DFT results

In experiments on unstrained Ge (P43212), the volume is 20.45 Å³/atom (diffraction). With Tersoff (force field), we obtain for ST12 Ge (biaxially strained by +3% in the (100) plane) a volume of 22.7 Å³/atom.

Calculations on TaF3Br (space group C2/m) with GW (G₀W₀@HSE06) yield a theoretical band gap of 4.73 eV.

With PBEsol+SOC, we obtain for PrScSb (space group I4/mmm, tetragonal) a density of states within about 0.2 eV of the Fermi level of 3.219 states/eV per atom, a largest spin moment on one atom of 2.230 μB and a largest orbital moment on one atom, in size of 1.705 μB.

Calculations on FeCo2Pt5Ni2 (space group P2/m, monoclinic) with DFT-PBEsol yield an energy of formation of -0.11 eV/atom.

With MACE-MPA-0 (machine-learned potential), we obtain for NbGe2 (space group Pnma) a lowest optical phonon at the zone centre (negative if imaginary) of 93.24 cm⁻¹.

Calculations on TlGaSeTe (space group P-6m2) (-3% biaxial strain in the (0001) plane) with r²SCAN+D3(BJ) yield a mean in-plane stress, positive in tension of -1.748 GPa.

Calculations on Cd2Hg3ZnS6 (space group Cm, monoclinic) (external pressure of 4 GPa) with DFT-r2SCAN yield a lattice constant a of 14.99 Å, a lattice constant b of 4.017 Å, a lattice constant c of 9.658 Å, a density of 6.426 g/cm³, a mean distance to the nearest neighbour of 2.437 Å and a shortest distance from Cd to its first shell of neighbours of 2.496 Å.

Calculations on Sc2Zn5Pb (space group Amm2, orthorhombic) with DFT-PBEsol yield a theoretical band gap of 0.00 eV.

Calculations on Ba2Ag4InPb3 (space group P-4m2, tetragonal) with HSE03 yield a volume of 28.6 Å³/atom.

Calculations on Ta3Ag (space group Pm-3n, cubic) with SevenNet-0 (machine-learned potential) yield an energy of formation of 0.24 eV/atom.

With SevenNet-l3i5 (machine-learned potential), we obtain for PaAsTe (space group P4/nmm, tetragonal) a bulk modulus of 70 GPa.

Calculations on CrMoRu6 (space group P-6m2, hexagonal) with DFT-HSE06 yield a volume of 13.3 Å³/atom.

Calculations on CsTlZn2P2 (space group P-3m1, trigonal) with DFT (LDA) yield a lowest optical phonon at the zone centre (negative if imaginary) of 37.23 cm⁻¹.

When Ti (P63/mmc) is measured, the volume is 17.66 Å³/atom (diffraction). With DFT-r2SCAN, we obtain for Ti (space group Fm-3m) a volume of 17.4 Å³/atom.

With BLYP, we obtain for FeZn12 (space group Im-3, cubic) a density of states within about 0.4 eV of the Fermi level of 0.409 states/eV per atom, a spin polarisation near the Fermi level of -14.76 % and a largest spin moment on one atom of 1.875 μB.

With HSEsol, we obtain for NiAg5In4 (space group C2/m, monoclinic) (biaxially strained by +1.2% in the (001) plane) a volume of 20.2 Å³/atom.